DFT results

Calculations on the (110) surface of CrIrCoPb (F-43m) (4.5 Å film) with GGA-PBE (remark: doubtful) yield an average nearest-neighbor distance ⟨dNN⟩ of 2.386 Å, a slab thickness d between the centres of the outermost atoms of 3.700 Å and a shortest interatomic distance of 2.171 Å.
Calculations on a (110)-oriented CdO surface (F-43m, no. 216) (film 9.0 angstroms in thickness) with SevenNet-0 (machine-learned potential) yield a surface formation energy of 0.7 J/m^2. In experiments on CdO (Fm-3m), the mean surface energy is 0.5 J/m² (rough surface enthalpy from heat of dissolution of powder, heat of solution calorimetry).
With GGA-PBEsol, we obtain for Lu2VAsS8 (I-4m2) a hole effective mass (harmonic mean over directions) of 1.128 m_0.
With GGA-PBE, we obtain for L12 Pd3Fe a DOS within ~0.4 eV of EF of 1.035 states/eV per atom, a spin polarization near the Fermi level of -46.88 % and a largest on-site spin moment of 3.293 Bohr magnetons. As measured, it has an ordered moment of 2.73 μB (Cu3Au type, for Fe, 300 K, neutron diffraction and magnetization).
Calculations on Al5PAs4 (R3m) with GGA-PBE yield an a of 4.024 Å and a unit-cell parameter c of 49.28 Å.
Calculations on Cs5Ca2As3 (I4/mmm, no. 139) with GGA-PBE yield a Hill shear modulus of 10.19 GPa, an E_VRH of 25.57 GPa, a C11 of 31.58 GPa, a C12 of 15.20 GPa, a C13 of 8.14 GPa and a C33 of 30.95 GPa.
With PBE+D3, we obtain for a 2D sheet of rhombohedral Sb2Se3 (1L) a VBM depth below vacuum of 5.5 eV. When Sb2Se3 (orthorhombic, Pbnm setting, Pnma) is measured, the ionisation energy is 5.13 eV ((100) face, XPS valence band edge and secondary electron cut-off).
Calculations on nitrogen on the oxygen site (site 4 of 4) in ordered Ba0.5Sr0.5TiO3 (Pm, no. 6) (on 1 of 18 sublattice sites) with GGA-PBEsol yield a largest on-site spin moment of 0.561 Bohr magnetons.
Calculations on K (Fm-3m, no. 225) with GGA-PBEsol yield an a of 6.580 Å.
Calculations on ordered In0.5GaAl0.5O3 (R3, no. 146) with DFT-LDA yield an average electron effective mass of 0.27 m_0.
Calculations on ZrCuSiP (P4/nmm) with GGA-PBEsol yield an a of 3.563 Å and a unit-cell parameter c of 9.356 Å. Measurements on it find a = 3.567, c = 9.446 Å.
With DFT-LDA, we obtain for ordered Sn0.5Ge0.5 (P63mc, no. 186) a DOS within ~0.4 eV of EF of 0.072 states/eV per atom.